DFT results

According to BLYP, Fe2Mo3 [P4/mmm, no. 123] (remark: doubtful: it includes the strain energy of another functional's geometry) has a formation energy of 0.2 eV per atom.
At the PBEsol level, In3AuPd [P2/m, no. 10] shows a formation energy of -0.3 eV per atom.
According to PBEsol, Ni2NbMg [Fm-3m, no. 225] has a formation energy of -0.1 eV per atom.
According to LDA, Cd3ZnTeSe3 [R3m, no. 160] has a formation energy of -0.5 eV per atom.
At the HSE06 level, K2CdSnBr6 [R3] shows a formation energy of -1.3 eV per atom.
According to PBEsol, Al2In3P5 [R3m, no. 160] has a formation energy of -0.3 eV per atom.
According to PBEsol, InAl3P3Sb [Pmm2] has a formation energy of -0.3 eV per atom.
At the r2SCAN level, AgCo [P4/nmm, no. 129] (remark: doubtful: it relaxed to a cell whose proportions differ from the given one's by over 8%) shows a formation energy of 0.2 eV per atom.
According to LDA, TaVW2S8 [Imm2, no. 44] (remark: doubtful: it includes the strain energy of another functional's geometry) has a formation energy of -1.1 eV per atom.
At the HSE06 level, Rb5AgO2Se [P4/mmm] shows a formation energy of -1.0 eV per atom.
According to PBEsol, Cu3MoS4 [P-43m, no. 215] has a formation energy of -0.4 eV per atom.
At the SevenNet-l3i5 (machine-learned potential) level, Cu7Rh3 [Cm, no. 8] shows a formation energy of 0.1 eV per atom.
At the PBEsol level, Cr4WTa5 [P4/mmm, no. 123] shows a formation energy of 0.0 eV per atom.
At the r2SCAN level, ScSb (scandium monoantimonide) [Pm-3m, no. 221] shows a formation energy of -0.7 eV per atom. Measurements on ScSb (Fm-3m) find a formation enthalpy of -224 kJ/mol, or -1.161 eV/atom (298 K, direct synthesis calorimetry).
According to LDA, Os4Si3Ge3 [C222, no. 21] (remark: doubtful: it includes the strain energy of another functional's geometry) has a formation energy of -0.3 eV per atom.
At the SevenNet-l3i5 (machine-learned potential) level, GaCoNiV [F-43m, no. 216] shows a formation energy of -0.3 eV per atom.